First-principles data

1. orthorhombic CdP2, -1% (100) biaxial strain: HSE computed smallest direct gap 2.553 eV, reciprocal of the direction-averaged inverse hole effective mass 0.536 m_e, total energy per atom referenced to zero strain 1.685 meV atom⁻¹, average in-plane stress (tensile positive) -1.012 GPa; vs experiment: unstrained CdP2 (P43212): band gap 2.06 eV (single crystal, 300 K)
2. rhombohedral Ag3TaSSe3 (space group R3m, #160): r²SCAN computed smallest direct gap 2.365 eV
3. C13H6F3I2N (space group P212121), at 4 GPa: r2SCAN+D3(BJ) (remark: doubtful: the cell isn't fully relaxed) computed smallest direct gap 1.937 eV
4. orthorhombic InAlSe3 (space group Cmc21, #36), +3% (010) biaxial strain: DD-RSH-CAM computed smallest direct gap 2.085 eV